At the r²SCAN level, LaAl₂ (space group P4₂/mmc, #131) shows a formation energy of -0.5 eV/atom. As measured, LaAl2 (Fd-3m) has a formation enthalpy of -36 kcal/mol (298 K).
At the r²SCAN level, GdIrO₃ (space group Cmcm, #63) shows a formation energy of -2.2 eV/atom.
At the r²SCAN level, Co₂In₂Si₃ (space group P3̄m1, #164) shows a formation energy of -0.3 eV/atom.
At the r²SCAN level, Pt2Si (space group P-62m) shows a formation energy of -0.6 eV/atom. Experiment gives Pt2Si (I4/mmm) a formation enthalpy of -213 kJ/mol (298 K).
At the r2SCAN+rVV10 level, rucklidgeite (PbBi₂Te₄) (space group R3̄m, #166) shows a formation energy of -0.3 eV/atom. Experimentally, it has a formation enthalpy of -150 kJ/mol.
According to r²SCAN, ordered Sn₀.₂₅Si₀.₇₅ (space group P2₁/c, #14) has a formation energy of 0.1 eV/atom.
According to r²SCAN, Mg₃Pd₂In₅ (space group R3̄m, #166) (treated as non-magnetic) has a formation energy of -0.2 eV/atom.
According to r²SCAN, ScPd4Ga3 (space group R3) has a formation energy of -0.8 eV/atom.
At the r2SCAN+rVV10 level, AlPO₄ (space group P4̄n2, #118) shows a formation energy of -2.9 eV/atom. Experimentally, AlPO4 (phase not stated) has a formation enthalpy of -1733.8 kJ/mol (single crystal, 298 K).
According to r2SCAN+rVV10, Co5SiP2 (space group P4/nmm) has a formation energy of -0.4 eV/atom.
At the r²SCAN level, Sr2O(O3) (space group P42) shows a formation energy of -1.7 eV/atom. Experimentally, SrO2 (tetragonal, I4/mmm) has a formation enthalpy of -637 kJ/mol.
At the r²SCAN level, PbTiO₃ (space group Pcca, #54) shows a formation energy of -2.5 eV/atom. In experiments on PbTiO3 (P4mm), the formation enthalpy is -1194 kJ/mol (298 K, Kubaschewski's thermochemical tables).
According to GGA-PBEsol, LiSc2GaH2 (space group P63/mmc) has a formation energy of -0.4 eV/atom.
At the r²SCAN level, Sr₄CoPd₃ (space group Amm2, #38) shows a formation energy of -0.4 eV/atom.
At the r2SCAN+U level, NiMn₂TeO₆ (space group R3, #146) shows a formation energy of -1.6 eV/atom.
According to r²SCAN, AlSi₆ (space group C2/c, #15) has a formation energy of 0.0 eV/atom.
According to r2SCAN+rVV10, Si₃O₄N₂H₂ (space group C2/c, #15) has a formation energy of -2.0 eV/atom.
At the r²SCAN level, InSi₆ (space group Cmmm, #65) shows a formation energy of 0.0 eV/atom.
At the r2SCAN+rVV10 level, TiRu₂O₇ (space group P2₁/c, #14) shows a formation energy of -1.7 eV/atom.
According to r2SCAN+rVV10, AlSn₂Bi (space group R3̄m, #166) has a formation energy of 0.2 eV/atom.
At the r2SCAN+rVV10 level, CrIr₂O₇ (space group P4/nmm, #129) shows a formation energy of -1.0 eV/atom.
At the HSE level, NiFe2O4 (space group I212121) shows a formation energy of -1.7 eV/atom. In the lab, NiFe2O4 (trevorite, Fd-3m) shows a formation enthalpy of -1070.5 kJ/mol (298 K).
According to r2SCAN+rVV10, MgCoCuZn2As3 (space group P-3m1) has a formation energy of -0.2 eV/atom.
According to r²SCAN, GeMo₂N₄ (space group Pnnm, #58) has a formation energy of -0.3 eV/atom.
At the r2SCAN+rVV10 level, BiIr₂O₇ (space group Pmm2, #25) shows a formation energy of -0.7 eV/atom.
At the r2SCAN+rVV10 level, Cu2MnWTe5 (space group P-421m) shows a formation energy of -0.2 eV/atom.
According to r²SCAN, Y2MgCo5Ni4 (space group Cm) has a formation energy of -0.2 eV/atom.
According to HSE, Li₄AgTiSi₂O₉ (space group P4mm, #99) has a formation energy of -2.4 eV/atom.
According to r2SCAN+rVV10, C3O2 (space group I-4m2) (no spin) has a formation energy of -0.3 eV/atom.
According to r2SCAN+rVV10, SnIrS₄ (space group P2/m, #10) has a formation energy of -0.4 eV/atom.
According to r²SCAN, Sr2FeAuS4 (space group C2/c) has a formation energy of -1.4 eV/atom.
At the r2SCAN+rVV10 level, Hg3Cd4Te6I2 (space group P3m1) shows a formation energy of -0.4 eV/atom.